formula & space group & case & theory & remark & result & experimental value \\
\hline
NiRbBr$_3$ & No. 194 & (10$\bar{1}$0) surface plane, 6.3 Å thick & DFT-r2SCAN & not the ground state & highest spin magnetic moment among all atomic sites 1.552 Bohr magnetons & - \\
WNiO$_4$ & No. 13 & (110) surface plane, 10.6 Å thick & DFT-PBEsol & not the ground state & highest spin magnetic moment among all atomic sites 1.529 Bohr magnetons & - \\
BiMnCsCl$_6$ & No. 149 & (11$\bar{2}$0) surface plane, 3.4 Å thick & HISS & - & highest spin magnetic moment among all atomic sites 4.488 Bohr magnetons & - \\
PuOF & No. 129 & - & PBEsol+U+SOC & - & highest spin magnetic moment among all atomic sites 4.720 Bohr magnetons; maximum on-site orbital magnetic moment (absolute value) 3.400 Bohr magnetons & - \\
V$_3$SrO$_7$ & No. 59 & - & WC & - & highest spin magnetic moment among all atomic sites 0.959 Bohr magnetons & - \\
FeRb$_2$Se$_2$O$_6$ & No. 166 & - & DFT-PBEsol & - & highest spin magnetic moment among all atomic sites 3.493 Bohr magnetons & - \\
MnS$_2$ & No. 164 & two-dimensional structure, 3L & DFT-HSE06 & - & highest spin magnetic moment among all atomic sites 3.440 Bohr magnetons & - \\
ZnNiGeO$_4$ & No. 63 & - & LDA+U & not the ground state & highest spin magnetic moment among all atomic sites 1.744 Bohr magnetons & - \\
CsNdHgSe3 & Cmcm & - & DFT-PBEsol & - & highest spin magnetic moment among all atomic sites 2.955 Bohr magnetons & - \\
LiTiSi2O6 & C2/c & (001) surface, 5.0 Å film & HSE12 & - & highest spin magnetic moment among all atomic sites 0.139 Bohr magnetons & - \\
YHBrI & - & neutral H vacancy in a sheet, 36-atom cell & vdW-DF2 & doubtful: differences from other cells or methods may come from unequal k-meshes, smearings or other settings & highest spin magnetic moment among all atomic sites 0.172 Bohr magnetons & - \\
VCoSi & R-3m & (11-20) surface, 5.6 Å film & r2SCAN+rVV10 & - & highest spin magnetic moment among all atomic sites 2.058 Bohr magnetons & - \\
Ir$_2$UGe$_2$ & No. 129 & (100) surface plane, 6.2 Å thick & DFT-HSE06 & not the ground state; doubtful: the result may have an error that comes from the set-up or the analysis & highest spin magnetic moment among all atomic sites 2.137 Bohr magnetons & - \\
FeAsO$_4$ & No. 2 & - & optB88-vdW+U & - & highest spin magnetic moment among all atomic sites 4.237 Bohr magnetons & FeAsO4 (P21/c): ordered moment 4.01 μB (for Fe, 4.2 K, time-of-flight neutron powder diffraction) \\
Cd4MnS4Se & I-4 & (100) surface, 4.6 Å film & DFT-HSE06 & - & highest spin magnetic moment among all atomic sites 4.413 Bohr magnetons & - \\
CrSCl & No. 156 & - & DFT (LDA) & - & highest spin magnetic moment among all atomic sites 2.713 Bohr magnetons; spin-orbit-induced magnetic anisotropy energy (positive for an easy axis) 0.025 meV per atom; magnetocrystalline anisotropy energy per unit volume (positive values favor an easy axis) 0.219 MJ/m³; orbital moment m$_{orb}$ of the most strongly magnetic element -0.014 Bohr magnetons & - \\
RaB$_2$PbO$_6$ & No. 148 & neutral H$_{\mathrm{i}}$, 40-atom simulation cell & DFT-PBEsol & doubtful: two programs disagree under PBEsol & highest spin magnetic moment among all atomic sites 0.626 Bohr magnetons & - \\
CdI2-type VBr2 & P-3m1 & sheet, 4 layers & HSE06+D3 & not the ground state & highest spin magnetic moment among all atomic sites 2.697 Bohr magnetons & - \\
vacancy-ordered double perovskite Cs$_2$TeBr$_6$ & - & neutral Vac$_{\mathrm{Cs}}$, 36-atom simulation cell & BEEF-vdW & doubtful: the cell's symmetry or starting geometry may have kept it from a lower structure & highest spin magnetic moment among all atomic sites 0.032 Bohr magnetons & - \\
Mg2MnCl6 & - & sheet & PBEsol+SOC & - & highest spin magnetic moment among all atomic sites 4.440 Bohr magnetons; maximum on-site orbital magnetic moment (absolute value) 0.003 Bohr magnetons & - \\
CoC14N2H18O5 & Pm & - & DFT (LDA) & - & highest spin magnetic moment among all atomic sites 2.496 Bohr magnetons & - \\
Pd$_8$Te & - & (110) slab, approximately 12 Å thick, with Ni on the outermost Pd sites & HISS & - & highest spin magnetic moment among all atomic sites 0.983 Bohr magnetons & - \\
YNiO3 & Pnma & (100) surface, 5.5 Å film & DFT (LDA) & - & highest spin magnetic moment among all atomic sites 0.690 Bohr magnetons & - \\
Al$_{15}$Ru$_8$Sb & No. 5 & - & AM05 & - & highest spin magnetic moment among all atomic sites 0.000 Bohr magnetons & - \\